First-principles data

Compound & Space group & Case & Functional & Remark & Result & measured \\
\hline
HfTa₂NbO₈ & Imm2 & (100)-plane biaxial strain: -0.8% & r²SCAN & - & cell volume per atom 11.8 Å³/atom & - \\
Ge3C & P3m1 & - & GFN1-xTB (tight binding) & - & cell volume per atom 18.4 Å³/atom & - \\
aluminium niobate & P2₁/c & - & r²SCAN & doubtful & effective mass of electrons 1.13 m_e & - \\
tetragonal tungsten disilicide & - & (100)-plane biaxial strain: -1% & PBEsol & - & cell volume per atom 13.2 Å³/atom & unstrained WSi2 (I4/mmm): volume 13.48 Å³/atom (diffraction) \\